DFT results

compound, space group, system, functional, remark, result, experiment
triclinic Pt₄Co₃NiGa₄, "P1̄, no. 2", -, r2SCAN, -, magnetic moment per atom 0.42 μB/atom, -
monoclinic CaMg₁₁Pd, "C2/m, no. 12", "neutral Mg-site vacancy (next to 1 Ca, 12 Mg and 1 Pd), supercell of 52 atoms", HSE06, -, density of electronic states g(E) within roughly 0.4 eV on either side of the Fermi level 0.413 states/eV per atom, -
In5Ga2P5As2, Cm, "neutral As vacancy (next to 3 Ga and 1 In), 42-atom cell, from the pure elements", PBEsol, doubtful: it relaxed to a cell whose proportions differ from the given one's by over 8%, E_form 2.90 eV, -
monoclinic TlCdFBr₂, "P2₁/m, no. 11", "free-standing 2D crystal, layer number N = 1", HSE06, -, ionization potential (IP) 7.28 eV, -
rhombohedral Ag₃Cu₂Al₃(112̄0), "R3m, no. 160", t_film = 4.2 Å, BEEF-vdW, doubtful, density of electronic states g(E) within roughly 0.2 eV on either side of the Fermi level 0.389 states/eV per atom, -
Sr5Zn2, C2/c, "(100) surface, 9.1 Å film", PBEsol, -, density of electronic states g(E) within roughly 0.2 eV on either side of the Fermi level 1.305 states/eV per atom, -
orthorhombic Mg₃S₂Se, "Immm, no. 71", -, MACE-MPA-0 (machine-learned potential), -, E_form -1.36 eV per atom, -
monoclinic CrP₂(100), "C2/m, no. 12", t_film = 17.6 Å, HSE03, -, density of electronic states g(E) within roughly 0.2 eV on either side of the Fermi level 0.207 states/eV per atom, -
tetragonal Ba₃AlO₅, "I4/mcm, no. 140", "Zn incorporated on the Al sublattice, 1/8 substitution", HSE06, -, substitution energy E_sub 6.74 eV, -
Ni6In2SnSb, Pmm2, "neutral In vacancy (site 1 of 2), 30-atom cell, from the pure elements", r2SCAN, -, E_form 2.97 eV, -
zircon (ZrSiO₄), -, "Bi incorporated on the Si sublattice, 1/8 substitution", HSE06, -, substitution energy E_sub 9.82 eV, -
monoclinic CuIrS₂(100), "P2/m, no. 10", t_film = 5.9 Å, HSE06, -, E_surf 0.86 J/m2, -
orthorhombic TiMo₃Te₈, "Pmm2, no. 25", "neutral Mo-site vacancy (site 3 of 3), 24-atom supercell, elemental reference states", SevenNet-l3i5 (machine-learned potential), doubtful: it includes the strain energy of another functional's geometry, E_form 1.53 eV, -
Ga2Si2O7, P21/c, -, HSE06, -, E_form -2.45 eV per atom, -
tetragonal Nb₄WGe₃, "I4/mcm, no. 140", -, vdW-DF2, -, density of electronic states g(E) within roughly 0.4 eV on either side of the Fermi level 0.567 states/eV per atom, -
orthorhombic AgNCO, "Cmcm, no. 63", "Cl incorporated on the O sublattice, 12.5% Cl doping", rVV10, "doubtful: the moment doesn't fit the electron count, so bands are partly filled on this k-mesh", total magnetization of the cell 0.832 μ_B; max. atomic spin moment m_s 0.160 μ_B, -
monoclinic HfTaS₂Se₂, "Cm, no. 8", "free-standing 2D crystal, layer number N = 1", rev-vdW-DF2, -, density of electronic states g(E) within roughly 0.2 eV on either side of the Fermi level 0.406 states/eV per atom, -
tetragonal CaAuZn₃(100), "I4mm, no. 107", t_film = 6.1 Å, HSE06, -, calculated bandgap energy 0.00 eV, -
orthorhombic Pt₃NiCuAl₇, "Amm2, no. 38", -, MS-PBEl, -, density of electronic states g(E) within roughly 0.4 eV on either side of the Fermi level 0.364 states/eV per atom, -
orthorhombic InCu₃Ga₄O₈, "Pmm2, no. 25", "neutral Cu-site vacancy (site 1 of 3), supercell of 32 atoms", HSE06, -, calculated energy gap between occupied and unoccupied states 0.000 eV, -
monoclinic ScBi₃O₆, "P2₁/c, no. 14", "Hf incorporated on the Bi sublattice (6-fold site), 1/12 substitution", GAM, doubtful, calculated largest energy gap near the Fermi level 1.402 eV, -
HfZrTiTe6, Cm, -, r2SCAN+rVV10, -, density of electronic states g(E) within roughly 0.2 eV on either side of the Fermi level 0.300 states/eV per atom, -
orthorhombic HoSI, "Pmmn, no. 59", "free-standing 2D crystal, layer number N = 1", r2SCAN+D3(BJ), -, magnetic moment per atom 1.33 μB/atom, -
YScCu, -, "slab cut parallel to the (110) plane, slab thickness of about 12 Å, surface indexed in the ordered cell", PBEsol, -, WF 3.11 eV, -
orthorhombic HgZn₄S₃Se₂, "Imm2, no. 44", "neutral Se-on-S antisite defect (site 3 of 3), 30-atom supercell, elemental reference states", LDA, doubtful: it includes the strain energy of another functional's geometry, E_form 0.28 eV, -
triclinic Ca₂MoN₃, "P1̄, no. 2", -, PBEsol, -, average electron effective mass 0.88 mₑ, -
monoclinic Cs₅Br₃I₂, "C2/m, no. 12", "neutral F at an interstitial site, supercell of 30 atoms", r2SCAN+D3(BJ)-ATM, -, total magnetization of the cell 1 μ_B; max. atomic spin moment m_s 0.175 μ_B, -
Ga5P2Sb3, Imm2, "(010) surface, 10.3 Å film", HLE16, -, calculated minimum vertical band gap 1.163 eV, "GaP0.40Sb0.60 (alloy, zinc blende, F-43m): band gap 1.04 eV (film, 300 K, spectroscopic ellipsometry)"
SrInAlTe₄, -, "slab cut parallel to the (100) plane, slab thickness of about 12 Å, surface indexed in the ordered cell", LDA, -, ionization potential (IP) 5.64 eV, -
orthorhombic ScIn₂N₃, "Immm, no. 71", -, PBEsol, -, volume per atom 12.1 Å3/atom, -
IrPTe, P213, "(001) surface, 9.0 Å film", r2SCAN, -, electron affinity χ 4.66 eV, -
trigonal RuCu₂Al₆(101̄1), "P3̄m1, no. 164", t_film = 9.9 Å, LDA, -, density of electronic states g(E) within roughly 0.2 eV on either side of the Fermi level 0.497 states/eV per atom, -